- TaNi2 in I4/mmm, +2% uniaxial strain along [110], other dimensions held: PBE theoretical band gap 0.0 eV
- B2 RuAl, P = 5 GPa: PBEsol theoretical band gap 0.0 eV [measured: RuAl (Pm-3m) at ambient pressure: band gap 0 eV (metallic, no gap)]
- InGaN2 in R-3m, no. 166, uniaxial strain ∥ [0001]: +2%: GLLB-SC theoretical band gap 1.4 eV [measured: In0.5Ga0.5N (alloy, wurtzite, P63mc): band gap 1.75 eV (film, 295 K, optical absorption)]
- CdHgTe2 in P-4m2, no. 115: r²SCANh theoretical band gap 0.8 eV
- α-Mg3Sb2: LDA (remark: doubtful: the gap is so narrow that the bands may be crossed or inverted) theoretical band gap 0.1 eV [measured: band gap 0.82 eV (hexagonal)]
- BaCu2Se2 in I4/mmm: HSEsol theoretical band gap 1.2 eV [measured: BaCu2Se2 (Pnma): band gap 1.8 eV (powder, 295 K, diffuse reflectance)]
- wurtzite ZnTe in P63mc, no. 186: PBEsol theoretical band gap 1.3 eV [measured: ZnTe (P63mc): band gap 2.3 eV (nanostructure, micro-photoluminescence of single nanowires at room temperature)]
- cubic Rb2GeF6: HSE06 theoretical band gap 8.7 eV
- InAs, P = 3 GPa: SCAN theoretical band gap 0.2 eV [measured: InAs (sphalerite, F-43m) at ambient pressure: band gap 0.36 eV (at Γ)]
- cubic perovskite LiBaF3, P = 8 GPa: LDA theoretical band gap 6.7 eV [measured: LiBaF3 (Pm-3m) at ambient pressure: optical gap 10.08 eV (single crystal, VUV absorption edge)]
- CoNiSi2 in P4/mmm, no. 123: LDA theoretical band gap 0.0 eV
- CsLaS2 in R-3m, no. 166: HSE06 theoretical band gap 3.2 eV
- BN in F-43m, +1.5% biaxial strain in the (001) plane: PBEsol+D3(BJ) theoretical band gap 3.9 eV [measured: unstrained BN (cubic, F-43m): band gap 6.4 eV]
- CaMg2Sb2 in P-3m1, no. 164, P = 3 GPa: HSE06@PBE theoretical band gap 1.2 eV
- cristobalite-type BAsO4, biaxially strained by +1.5% in the (001) plane, cell otherwise fixed: GW (G0W0 from PBEsol) theoretical band gap 7.7 eV
- B1 CsF, P = 3 GPa: PBEsol theoretical band gap 5.4 eV [measured: CsF (rocksalt, Fm-3m) at ambient pressure: band gap 9.9 eV]